{"formula": "Sr2SnSe3F2", "sg": "Pnma", "xc": "r2SCAN meta-GGA", "cell volume per atom [A^3/atom]": 23, "expt.": "volume 22.67 Å³/atom (diffraction)"}
{"formula": "GaSiO3", "sg": "P2_1", "xc": "r2SCAN+rVV10", "K0 [GPa]": 31}
{"formula": "Cu2Al2Se3S", "sg": "C2", "xc": "r2SCAN meta-GGA", "heat of formation [eV atom⁻¹]": -0.8}
{"formula": "spinel CdCr2O4", "xc": "r2SCAN meta-GGA", "calculated energy gap [eV]": 2.3}
{"formula": "CsTlO2", "sg": "P6_3/mmc", "xc": "r2SCAN meta-GGA", "density ρ [g/cm³]": 8.40, "E_coh per atom [eV atom⁻¹]": 3.17}
{"formula": "AgOCN", "sg": "P21/m", "xc": "r2SCAN+rVV10", "K0 [GPa]": 25}
{"formula": "Sm3GaS6", "sg": "Cmc2_1", "xc": "r2SCAN meta-GGA", "rigidity modulus [GPa]": 30, "Young's modulus (Y) [GPa]": 79}
{"formula": "Zn3Sb2O8", "sg": "C2/c", "xc": "HSE06 hybrid DFT", "calculated minimum vertical gap between the valence and conduction bands [eV]": 3.41, "calculated SOC-corrected band gap [eV]": 3.41}
{"formula": "BaB4Se7", "sg": "Pmn2_1", "xc": "HSE06 hybrid DFT", "calculated energy gap [eV]": 3.1}
{"formula": "MgB9N", "sg": "R-3m", "case": "neutral Mg vacancy", "xc": "r2SCAN meta-GGA", "ΔM_tot per vacancy [μB]": 0.83}
{"formula": "Tl2PbSiTe4", "sg": "I-42m", "xc": "r2SCAN+rVV10", "density ρ [g/cm³]": 7.24, "energy relative to the most stable decomposition products [meV/atom]": 23, "E_coh per atom [eV atom⁻¹]": 3.13}
{"formula": "Ca3La2Ag3SbF18", "sg": "P3", "xc": "r2SCAN meta-GGA", "rigidity modulus [GPa]": 30, "Young's modulus (Y) [GPa]": 78}
{"formula": "rocksalt TiC", "sg": "Fm-3m", "xc": "r2SCAN, for its lowest face", "surface energy [J m-2]": 1.78, "WF [eV]": 4.61, "expt.": "work function 3.35 eV (apparent (Richardson) work function, thermionic emission)"}
{"formula": "C14 ScRu2", "xc": "r2SCAN meta-GGA", "magnetic moment per atom [μ_B/atom]": 0.0}
{"formula": "Ho5PdSb2", "sg": "Pnma", "xc": "r2SCAN+rVV10", "remark": "4f moments left out; the magnetic order is undecided", "largest site-resolved magnetic moment [μB]": 0.08, "magnetization [T]": 0.05, "unsigned degree of spin polarisation at EF [%]": 6}
{"formula": "KPrTe2", "sg": "R-3m", "xc": "r2SCAN+rVV10", "rigidity modulus [GPa]": 19, "Young's modulus (Y) [GPa]": 46}
{"formula": "Y3Tl(10-10)", "sg": "P6_3/mmc", "xc": "r2SCAN meta-GGA", "workfunction [eV]": 3.5}
{"formula": "Gd2Sn2O7", "sg": "Fd-3m", "xc": "r2SCAN meta-GGA", "density ρ [g/cm³]": 7.67, "energy relative to the most stable decomposition products [meV/atom]": -91, "E_coh per atom [eV atom⁻¹]": 5.93}
{"formula": "CaCoTi(PO4)3", "sg": "R3c", "xc": "r2SCAN+U", "K0 [GPa]": 135}
{"formula": "VCo4Ga3", "sg": "I4/mmm", "xc": "r2SCAN meta-GGA", "heat of formation [eV atom⁻¹]": -0.2}
{"formula": "ordered Hf0.25Ti0.75N", "sg": "Cmmm", "case": "Si in dilute solid solution", "xc": "r2SCAN meta-GGA", "solution energy of Si on the N site [eV]": 3.34, "heat of solution of silicon on the nitrogen sublattice at the solubility limit [eV]": 4.13, "ΔV per Si-for-N substitution [Å3]": 12.5}
{"formula": "SrCaSb", "sg": "I4/mmm", "xc": "r2SCAN+rVV10", "cell volume per atom [A^3/atom]": 34}
{"formula": "GeNb2O6", "sg": "C2/c", "case": "Nb-site Hf (HfNb)", "xc": "r2SCAN, against HSE06's band edges", "defect donor level below the conduction band edge [eV]": 1.92, "acceptor charge transition level referenced to the VBM [eV]": 0.81, "deepest defect level measured from the nearest band edge [eV]": 0.81, "photon energy ħω_max at the maximum of the defect emission band [eV]": 1.14, "classical barrier for nonradiative carrier capture [eV]": 0.38}
{"formula": "MgZrN2(001)", "sg": "I4_1/amd", "xc": "r2SCAN+rVV10", "electron affinity Eea calculated with a semilocal XC functional [eV]": 3.50, "semilocal ionization energy [eV]": 4.43}
{"formula": "MoCoB", "sg": "Pnma", "xc": "r2SCAN meta-GGA", "crystal elongation from the Wulff construction": 1.03, "equilibrium crystal shape (ECS) flatness": 1, "percentage area of the main crystallographic form in the equilibrium habit [%]": 35, "surface energy weighted by Wulff facet area fractions [J m-2]": 3.40, "E_f of a 5 nm nanoparticle [eV atom⁻¹]": -0.108, "Wadell sphericity of the Wulff polyhedron": 0.95}
{"formula": "BiSbO4", "sg": "I4_1/a", "xc": "G0W0 with spin-orbit coupling", "calculated energy gap [eV]": 3.8}
{"formula": "ordered Mg0.75Hg0.25S", "sg": "P-43m", "case": "H interstitial defect (H_i)", "xc": "r2SCAN, against HSE06's band edges", "defect donor level below the conduction band edge [eV]": 0.54, "deepest defect level measured from the nearest band edge [eV]": 0.54, "acceptor charge transition level referenced to the VBM [eV]": 2.44, "E_f(H_i⁺, EF = E_VBM) [eV]": -0.45}
{"formula": "BaY2S4", "sg": "Pnma", "xc": "r2SCAN meta-GGA", "remark": "no self-trapped carrier was found", "self-trapping energy EST of a hole [eV]": 0.00}
{"formula": "Sc11Ga20WO48", "sg": "F222", "xc": "r2SCAN meta-GGA", "density ρ [g/cm³]": 5.54, "energy relative to the most stable decomposition products [meV/atom]": 87, "E_coh per atom [eV atom⁻¹]": 5.67}
{"formula": "half-Heusler MgCuBi", "xc": "DFT (PBEsol)", "cell volume per atom [A^3/atom]": 21}
{"formula": "Bi2GeO5", "sg": "Cmc2_1", "xc": "G₀W₀@r2SCAN", "calculated G0W0 band gap [eV]": 4.15, "expt.": "Bi2GeO5 (orthorhombic, Cmc21): optical gap 3.35 eV (powder, nanostructure, from absorption edge near 370 nm, nanosheet microflowers, UV-vis diffuse reflectance)"}
{"formula": "K2ReF8", "sg": "Pnma", "xc": "HSE06 hybrid DFT", "calculated energy gap [eV]": 3.2}